Simulation summary

Formula & Symmetry & System & Method & Remark & Computed band gap [eV] & measured \\
\hline
Nb$_4$C$_3$N & No. 65 & in the unit cell of Hf$_4$C$_3$N & TM & - & 0.0 & - \\
TiNbMoGa & No. 35 & - & HSE03 & - & 0.0 & - \\
K$_2$AgYI$_6$ & No. 146 & - & GW (G₀W₀@r²SCAN) & - & 4.5 & - \\
Nb2Co2GaBi & I-42d & - & HSE06 & - & 1.3 & - \\
Ag2CdSe4 & I41/a & - & HLE17 & - & 0.0 & - \\
Ta$_3$WAs$_4$ & No. 5 & - & BEEF-vdW & - & 0.0 & - \\
Mo4SeTe7 & Cm & - & GW (G₀W₀@HSE06) & - & 1.2 & - \\
Hg$_4$BeS$_4$Se & No. 160 & - & r²SCAN & - & 0.2 & - \\
Rb$_2$AuI & No. 123 & in the unit cell of Rb$_2$AuBr & WC & - & 1.3 & - \\
TaNb5As2P4 & Imm2 & - & r²SCAN+SOC & - & 0.0 & - \\
Ti3MoSi2Ge2 & Pmm2 & - & HSE06 & - & 0.0 & - \\
ordered InAs$_{0.5}$Sb$_{0.5}$ & No. 31 & - & PBEsol & - & 0.0 & InAs0.5Sb0.5 (alloy, zinc blende, F-43m): band gap = 0.11 eV (film, 5 K, magneto-infrared transmission) \\
CaGeAs$_2$O$_8$ & No. 12 & - & r²SCAN & - & 3.5 & - \\
ordered Ga$_{0.2}$Al$_{0.8}$P & No. 160 & - & AM05 & - & 1.5 & - \\
Hg3Zn2Te5 & I-4m2 & -2.4% uniaxial strain along [001] & B3PW91 & doubtful: the k-mesh, or the interpolation on it, may be too coarse & 0.9 & - \\
CsHgInI6 & P312 & - & HSE12 & - & 2.9 & - \\
SrAgZnAl$_2$ & No. 44 & - & BEEF-vdW & - & 0.0 & - \\
LaCuP & No. 109 & in the unit cell of LaRhP & HSE12s & - & 0.0 & - \\
SnSi4 & C2/m & - & PBE0 & - & 1.3 & - \\
orthorhombic FeGe$_2$RuSr & F222 & - & PBEsol & - & 0.0 & - \\
BaCdS$_2$ & No. 166 & - & r²SCAN & - & 2.5 & - \\
Y$_2$CrN & No. 166 & - & PBEsol+SOC & - & 0.0 & - \\
V2Pt3 & I4/mmm & - & LDA & - & 0.0 & - \\
γ-cuprous iodide & No. 216 & - & PBEsol+SOC & - & 0.9 & band gap = 3.06 eV (sphalerite, 298 K) \\
half-Heusler TiPtGe & F-43m & +1.6% biaxial strain in the (001) plane, other dimensions held & RS-DDH & - & 1.2 & - \\
YScGeO$_5$ & No. 15 & - & B3PW91 & - & 5.6 & - \\
tetradymite-type Sb$_2$SeTe$_2$ & - & - & sX-LDA & doubtful: the gap is so narrow that the bands may be crossed or inverted & 0.0 & band gap = 0.34 eV (296 K, optical transmission) \\
GaTe (gallium(II) telluride) & No. 166 & - & HSE06+D3(BJ) & - & 0.5 & GaTe (layered, C2/m): band gap = 1.8 eV (0 K) \\
YbIn$_2$Sb$_2$ & No. 164 & in the unit cell of YbCd$_2$Sb$_2$ & HSE06 & - & 0.0 & - \\
tetragonal potassium azide & - & -3% axial strain along [100] at fixed cross-section & HSE06 & - & 5.6 & - \\
CdMg$_3$Se$_3$Te & No. 160 & - & PBEsol+U & - & 1.6 & - \\
wurtzite zinc(II) sulfide & No. 186 & (10-10) biaxial strain, ε$_∥$ = +2%, ε$_⊥$ = 0 & v2-sregTM & - & 2.2 & unstrained ZnS (2H, P63mc): band gap = 3.91 eV (2 K, gap at Gamma) \\